Calculated properties

At the LDA level, the VTa2O6(010) surface (C2/m, no. 12) (7.4 Å film) shows an ionization energy of 3.54 eV.

At the r2SCAN level, neutral V_{Al} (site 3 of 6) in Al6Cu2NiPt (P3m1, no. 156) (30-atom cell) shows a mean outward shift of the defect site's first shell of neighbours of -0.043 Å and a largest shift of a host atom of 0.180 Å.

According to HISS, the (110) surface of Zr4NiZn3 (P4/mmm) (6.9 Å film) has a density of states within about 0.2 eV of the Fermi level of 0.726 states/eV per atom.

At the PBEsol level, Ga2AlIn2As4Sb (Cm, no. 8) shows a volume of 26.0 Å³/atom.

At the r2SCAN level, C substituting for N (next to 3 Nb and 3 Ta) in TaNbVN3 (P3m1) (16.7% C) shows a lattice constant a of 2.907 Å, a lattice constant c of 8.392 Å, a mean distance from the doped site to its 6 nearest neighbours of 2.206 Å and a change in volume per atom of 0.980 %.

At the PBEsol level, neutral Ru_{Ir} in AlIrRuMo5 (Pmm2, no. 25) (32-atom cell, from the pure elements) shows a defect formation energy of 0.66 eV.

According to rev-vdW-DF2, neutral V_{Pt} (site 5 of 5) in Pt5SSe8Te (P3m1, no. 156) (45-atom cell, from the pure elements) (remark: doubtful: it includes the strain energy of another functional's geometry) has a defect formation energy of 1.68 eV.

At the r2SCAN level, neutral As_{i} in Ga3InN2As2 (Pm, no. 6) (32-atom cell) shows a largest shift of a host atom of 0.978 Å.

At the MACE-MPA-0 (machine-learned potential) level, a neutral Pt-on-Ti antisite (site 2 of 2) in Ti3PtSe6 (R-3) (30-atom cell, from the pure elements) shows a defect formation energy of 2.92 eV.

According to r2SCAN+rVV10+SOC, Co_{Ta} (6-fold site) in TaN (P-62m, no. 189) (1 in 18) has a density of states within about 0.4 eV of the Fermi level of 0.150 states/eV per atom.

According to PBEsol, the Ni2PdCoFe2(100) surface (C2/m, no. 12) (7.5 Å film) has a mean distance to the nearest neighbour of 2.387 Å, a distance between the film's outermost nuclei of 6.005 Å and a shortest distance between two atoms of 2.329 Å.

According to HSE06+D3, Te2As2Se (R-3m, no. 166) has a volume of 26.0 Å³/atom.

At the PBEsol+DMFT level, the Ti2CO(110) surface (I4_1/amd, no. 141) (7.5 Å film) shows a largest lasting moment of a d shell in the paramagnet of 0.173 μB, a largest instantaneous moment of a d shell of 1.551 μB and a mass enhancement of the quasiparticles of 1.227.

At the MACE-MPA-0 (machine-learned potential) level, tetragonal Cr2B shows a volume of 9.4 Å³/atom. As measured, Cr2B (I4/mcm) has a volume of 9.67 Å³/atom (diffraction).

At the PBEsol level, the MoCuO4-III(100) surface (4.6 Å film) (remark: not the ground state) shows a largest spin moment on one atom of 0.328 μB.

According to HSE06, the BiCdS2Cl(100) surface (C2/m, no. 12) (12.7 Å film) has an electron affinity of 3.96 eV.

According to LDA, the (010) surface of Y3Sc2InN6 (Cmmm) (14.2 Å film) (remark: doubtful: it includes the strain energy of another functional's geometry) has a surface energy of 1.35 J/m2.

According to HSE06, Si substituting for Sn in SrSnGeO5 (C2/c) (1 in 4) has a theoretical widest gap near the Fermi level of 4.285 eV and a theoretical gap between filled and empty levels of 4.285 eV.

At the PBEsol+DMFT level, neutral Sn_{Mn} in Sn2Mn2Ba (I4/mmm, no. 139) (25-atom cell) shows a largest lasting moment of a d shell in the paramagnet of 3.576 μB and a largest instantaneous moment of a d shell of 3.694 μB.

At the PET-OMat-S (machine-learned potential) level, Co9WTa2 (P-3m1, no. 164) (remark: without LO-TO splitting) shows a top optical phonon of 274 cm-1.

At the PBEsol+D4 level, the Mg2SeTe(11-20) surface (R-3m, no. 166) (8.0 Å film) shows an electron affinity of 3.86 eV.

At the vdW-DF3-opt1 level, a neutral Ag vacancy in Rh2AgZn3 (Cmmm) (24-atom cell) shows a density of states within about 0.4 eV of the Fermi level of 0.281 states/eV per atom.

According to PBEsol, Sn2CaSb2 (P2_1/m, no. 11) (remark: doubtful) has a density of states within about 0.4 eV of the Fermi level of 0.451 states/eV per atom.

According to HSE06, Sc substituting for Ti in Ag2Cu2TiS4 (I-42m) (1 in 4) (remark: doubtful: a missing or small moment may come from starting with too little spin, or none) has a theoretical widest gap near the Fermi level of 2.496 eV and a theoretical gap between filled and empty levels of 0.000 eV.